Calculated properties

When Y3O4 (P-3m1) is calculated with r2SCAN+rVV10 (remark: the magnetic order is undecided), the largest local moment is 0.05 μB, the magnetization is 0.09 T and the magnitude of the spin polarization at the Fermi level is 56 %. When Ti$_{2}$Ru$_{2}$Rh$_{2}$Ga$_{3}$ (I4/mmm) is calculated with r2SCAN, the atomic volume is 14 A^3/atom. When BaBi$_{4}$Ti$_{4}$O$_{15}$ (P1) is calculated with r2SCAN, the lowest E$_{f}$ (antisite pair) is -0.35 eV. We ran HSE06 on KLiO (C2/m) and found that its computed band gap is 3.6 eV. We ran HSE06+D3 on InF$_{3}$ (R-3c) and found that its magnetic moment is 0.0 μB per atom. When ZrNi$_{5}$ (P6$_{3}$mc) is calculated with r2SCAN, the modulus of rigidity is 88 GPa and the Young's modulus E is 229 GPa. Experiment gives ZrNi5 (F-43m) a Young's modulus of 250.2 GPa (polycrystal, film, nanoindentation). We ran r2SCAN on NiGaGe (R-3m) and found that its modulus of rigidity is 41 GPa and its Young's modulus E is 111 GPa. When MgP$_{2}$ (P4$_{1}$2$_{1}$2) is calculated with r2SCAN, the mass density is 2.07 g/cm³, the E$_{hull}$ (compound itself excluded from the hull) is 60 meV atom⁻¹ and the cohesive energy E$_{c}$ is 3.31 eV atom⁻¹. We ran r2SCAN on TaNi2 (I4/mmm) and found that its mass density is 12.82 g/cm³, its cohesive energy E$_{c}$ is 6.04 eV atom⁻¹ and its DOS at E$_{F}$ is 0.391 per eV per atom. We ran r2SCAN on Ag$_{5}$BiF$_{8}$ (I-4m2) and found that its bulk modulus B$_{0}$ is 80 GPa. We ran G0W0 with spin-orbit coupling on Bi$_{2}$Si$_{2}$O$_{7}$ (C2/m) and found that its computed band gap is 3.8 eV. When Ge$_{2}$TeSe$_{3}$ (Cmm2) is calculated with r2SCAN+rVV10, the magnetic moment is 0.0 μB per atom. We ran r2SCAN on the (110) surface of RhTa7Nb7ReO40 (Cm) (remark: may be polar) and found that its surface formation energy is 0.9 J m-2. When HgB$_{4}$As$_{4}$S (I-4) is calculated with r2SCAN+rVV10, the magnetic moment is 0.0 μB per atom. When a (231) slab of FePt$_{4}$ (I4/m) is calculated with r2SCAN, the workfunction is 5.2 eV. When Zn$_{2}$PtO$_{4}$ (Imma) is calculated with r2SCAN, the magnetic moment is 0.0 μB per atom.